Computed values

| crystal | symmetry | system | lab value | theory | remark | result |
|---|---|---|---|---|---|---|
| Cu6Gd2P5 | I4/mmm | - | - | r2SCAN | the magnetic order is undecided | largest atomic moment 7.03 μB; magnetisation 0.82 T; size of the spin polarisation at Fermi level 12 %; lead of parallel spins over the best other order 2 meV per magnetic atom |
| As4KNdRu4 | C2/m | - | - | r2SCAN | - | energy of formation -0.63 eV/atom |
| Na15Lu15Cd2O32 | C2 | - | - | HSE06 | - | net moment 0.00 μB/atom |
| Sc2Si2Zr | Pmc2_1 | without spin polarization | - | r2SCAN | - | energy of formation -0.81 eV/atom |
| CsO5Ti2Tl | Cm | - | - | HSEsol | - | calculated least direct gap 4.18 eV; density 5.62 g/cm³; energy above competing phases 35 meV/atom |
| thallium(I) telluride | R-3m | - | Tl2Te (C2/c): cohesive energy = 2.22 eV per atom (heats of formation) | r2SCAN+rVV10 | - | density 8.11 g/cm³; cohesive energy 2.68 eV/atom; states at Fermi level 0.04 per eV per atom |
| F3KPb | R3c | - | - | an optimally tuned hybrid (PBE-based) | - | tuned share of exact exchange at short range 38.2 %; spread of the Wannier function that it's tuned on 2.26 Å² |
| CdVF4 | Cmmm | start: HSE06 | - | spin-polarised G₀W₀@HSE06 | - | margin from the conduction edge up to the lowest empty d level by G0W0 from HSE06 4.00 eV |
| O3PtSr | R-3 | - | - | r2SCAN | - | energy of formation -1.62 eV/atom |
| BCs2F6Na | Pc | - | - | r2SCAN | - | calculated least direct gap 6.78 eV |
| AgMg7 | C2/m | - | - | r2SCAN | - | energy of formation -0.02 eV/atom |
| Mn2MoO5 | C2/m | - | - | r2SCAN+U | - | largest atomic moment 4.08 μB; magnetisation 0.00 T; lead of parallel spins over the best other order -33 meV per magnetic atom |
| BaCrHO2 | Cm | - | - | r2SCAN | - | energy of formation -2.10 eV/atom |
| CaBeF4 | I41/amd | - | - | r2SCAN+rVV10 | - | volume 11.8 Å³/atom |
| GdRh2S | Cmcm | - | - | r2SCAN | - | largest atomic moment 6.99 μB; magnetisation 0.00 T; size of the spin polarisation at Fermi level 0.0 %; lead of parallel spins over the best other order 0.0 meV per magnetic atom |
| Li5Mn4Ni3Sn4 | P-43m | - | - | r2SCAN | - | energy of formation -0.27 eV/atom |
| Lu2O4SbZr | P4/mmm | - | - | r2SCAN | - | density 8.44 g/cm³; energy above competing phases 60 meV/atom; cohesive energy 6.71 eV/atom; states at Fermi level 0.07 per eV per atom |
| B2MgO6V | R-3 | - | - | r2SCAN+U | - | density 3.59 g/cm³; energy above competing phases 27 meV/atom |
| B6C6Sc5 | P-31m | - | - | PBE | - | bulk modulus 212 GPa |
| MnO2 | I4/m | - | volume = 11.43 Å³/atom (diffraction) | HSE06 | - | volume 11.1 Å³/atom |
| Fe5Nb2O12 | R3 | - | - | r2SCAN+rVV10 | - | largest atomic moment 3.80 μB; magnetisation 0.22 T; size of the spin polarisation at Fermi level 58 %; lead of parallel spins over the best other order -170.3 meV per magnetic atom |
| As4Au3La3 | C2/m | - | - | PET-MAD, harmonic, on a structure that the potential relaxed and DFT didn't | - | lowest optical phonon at Γ (negative if imaginary) by a learned potential 32 cm⁻¹; highest phonon at Γ without the LO shift by a learned potential 202 cm⁻¹; lowest phonon among the waves that double the cell (negative if imaginary) by a learned potential 15 cm⁻¹; most imaginary phonon (negative, or 0 if there is none) by a learned potential 0 cm⁻¹; top of the phonon spectrum by a learned potential 214 cm⁻¹; mean phonon frequency by a learned potential 107 cm⁻¹ |
| AgF5Mn | C2/c | - | - | r2SCAN | - | largest atomic moment 2.70 μB; magnetisation 0.35 T; size of the spin polarisation at Fermi level 100 %; lead of parallel spins over the best other order 21.8 meV per magnetic atom |
| HfInLiO4 | Imma | - | - | HSE06 | - | calculated least direct gap 4.75 eV |